Simulation summary

Task: estimate the SevenNet-0 (machine-learned potential) result for a chlorine dopant on an oxygen site (Cl_O) in anti-ThCr2Si2-type La2BiO2 (1 out of 10).
Answer: substitution energy 3.14 eV

Task: estimate the DFT (PBEsol) result for V substituting for Nb (site 2 of 4) in Nb4MoCN4 [P3m1] (1 in 16).
Answer: density of states within about 0.4 eV of the Fermi level 0.196 states/eV per atom

Q: What does DFT (PBEsol) give for a carbon dopant on an oxygen site (C_O) (5-fold site) in güggenite (MgCu2O3) (16.7% C doping)?
A: The density of states within about 0.4 eV of the Fermi level is 0.351 states/eV per atom.

Task: estimate the GW (G0W0@r²SCAN) result for a neutral Li interstitial in CaSb2O4 [C2/m] (28-atom cell).
Answer: computed widest gap near the Fermi level 2.334 eV and computed gap between filled and empty levels 1.279 eV

Q: What does HSE12s give for a bismuth dopant on an antimony site (Bi_Sb) (4-fold site) in orthorhombic Ca2Rh4InSb3 [C222] (1 out of 9)?
A: The density of states within about 0.4 eV of the Fermi level is 0.454 states/eV per atom.

Task: estimate the HSE06 hybrid DFT result for a slab cut parallel to the (100) plane of Fe7Ni3 (film thickness ~13 Å, {110}-oriented with respect to the parent cubic axes, Co in place of the outermost Fe).
Answer: density of states within about 0.2 eV of the Fermi level 0.379 states/eV per atom, spin polarisation near the Fermi level -42.60 % and largest spin moment on one atom 3.213 μB

Task: estimate the r2SCAN meta-GGA result for a tin dopant on a germanium site (Sn_Ge) in tetragonal ordered Pt2Ge0.5Si0.5 [P4/mmm] (1 out of 4).
Answer: lattice constant a 3.950 Å, lattice constant c 6.308 Å, mean distance from the doped site to its 8 nearest neighbours 2.669 Å and change in volume per atom 2.306 %

Task: estimate the PET-OMAD-S (machine-learned potential) result for a bismuth dopant on a silicon site (Bi_Si) in cubic antiperovskite Ca3SiO (1 out of 7).
Answer: substitution energy -0.88 eV

Task: estimate the DFT (PBEsol) result for orthorhombic ordered CsAu2As0.5P0.5 [Amm2].
Answer: highest zone-centre vibration of the computed cell 354.0 cm⁻¹ and energy of mixing from CsAu2P and CsAu2As in the Cmcm structure 3.977 meV/atom

Q: What does MACE-MPA-0 (machine-learned potential) give for monoclinic CaNb2O6 [C2/m]?
A: The volume is 14.4 Å³/atom.
Experimentally, CaNb2O6 (Pbcn) has a volume of 12.41 Å³/atom (diffraction).

Q: What does DFT (PBEsol) give for a magnesium dopant on a zinc site (Mg_Zn) in monoclinic LaZnC [C2/m] (1 out of 8)?
A: The density of states within about 0.4 eV of the Fermi level is 0.682 states/eV per atom.

Q: What does WC give for the (110) surface of Sc3PdNi2 [P4/mmm] (9.0 Å film) (remark: doubtful: it includes the strain energy of another functional's geometry)?
A: The surface energy is 1.55 J/m2.

Task: estimate the HSE06 hybrid DFT result for monoclinic Ba2Au6AgZn (010) [C2/m] (6.9 Å thick) (remark: doubtful).
Answer: density of states within about 0.2 eV of the Fermi level 0.261 states/eV per atom

Task: estimate the r2SCAN meta-GGA result for a platinum dopant on a nickel site (Pt_Ni) in marcasite-type NiSe2 [Pnnm] (1 out of 8).
Answer: substitution energy 0.18 eV

Q: What does rVV10 give for a sulfur dopant on an iodine site (S_I) in monoclinic AlSeI [C2/m] (1 out of 12) (remark: doubtful)?
A: The net spin moment of the cell is 0.282 μB and the largest spin moment on one atom is 0.050 μB.

Task: estimate the DFT (PBEsol) result for tetragonal Ta4Ag7PdCu4 [I4mm].
Answer: computed band gap 0.00 eV